First-principles data

| compound | symmetry | system | theory | cell volume per atom [Å^3/atom] | experimental value |
|---|---|---|---|---|---|
| MnSeO4 | Cmcm, orthorhombic | -1.5% biaxial strain in the (001) plane | r²SCAN | 13.0 | unstrained MnSeO4 (Pnma): volume 13.39 Å³/atom (diffraction) |